First-principles data

Hf2Zr2SSe7 (P3m1), on the lattice of Hf2Ti2SSe7 by rev-vdW-DF2 -> calculated E_g 0.00 eV
MgHg2ZnTe4 (Pmm2), -2% uniaxial strain along [001] by B3LYP -> calculated E_g 1.43 eV
Ta2Nb2Ir5 (#71) by r²SCAN -> calculated E_g 0.00 eV
V8Ni (#139) by LDA -> calculated E_g 0.00 eV
TlLuTe2 (P63/mmc) by r2SCAN+SOC -> calculated E_g 0.37 eV
CdHg3Mg4S2Se6 (#8), +2% uniaxial strain along [010] by PBEsol+D3(BJ) -> calculated E_g 0.51 eV
SbOBr (#129), +3% biaxial strain in the (001) plane by HSE06+D3 -> calculated E_g 2.12 eV
W2Mo2CrN5 (#156), at 15 GPa by r²SCAN -> calculated E_g 0.00 eV
LiLuNiPb (F-43m) by PBE0-1/3 -> calculated E_g 0.99 eV
RbIF6 (#166) by HSEsol -> calculated E_g 5.07 eV
Cs2KRbS6 (#8) by SCAN -> calculated E_g 1.74 eV
Y3Co7Pd2 (#166) by HSE06 -> calculated E_g 0.00 eV
ordered Sn1.5Si1.5Pb (#156), at 4 GPa by WC -> calculated E_g 0.00 eV
C9H6FeO8 (#2), at 1 GPa by r2SCAN0 -> calculated E_g 4.69 eV
ordered In0.75Ga0.25P (#166), at 3 GPa by GGA-PBEsol -> calculated E_g 0.00 eV [measured: In0.75Ga0.25P (P63mc): band gap 1.6 eV (nanostructure, 10 K, photoluminescence assigned to band-to-band emission)]
Ca2MnCl6 (#148) by BEEF-vdW -> calculated E_g 2.77 eV
Ga3AlP2SbAs (P1), at 4 GPa by SCAN -> calculated E_g 0.64 eV
C4H5NO4S (#2), +2% biaxial strain in the (100) plane, other dimensions held by r2SCAN+rVV10 -> calculated E_g 3.99 eV
R-Nb2O5, +2.4% uniaxial strain along [001], other dimensions held by GLLB-SC -> calculated E_g 4.91 eV [measured: unstrained Nb2O5 (amorphous): band gap 3.4 eV]
Nb2Se5 (#12) by LDA -> calculated E_g 0.00 eV
CaIn2 (#194), +4.5% biaxial strain in the (11-20) plane, other dimensions held by GGA-PBEsol -> calculated E_g 0.00 eV
TaNb6WC4 (P3m1), +1% biaxial strain in the (0001) plane by rev-vdW-DF2 -> calculated E_g 0.00 eV
HfV2C2 (Immm), on the lattice of TiV2C2 by r²SCAN -> calculated E_g 0.00 eV
C26H12Br4FeO2S12 (C2/c) by rVV10 -> calculated E_g 0.00 eV